rutile-type magnesium hydride
functional: PET-OMAD-S (machine-learned potential)
volume per atom: 10.0 Å3/atom
experiment: volume 10.27 Å³/atom (diffraction)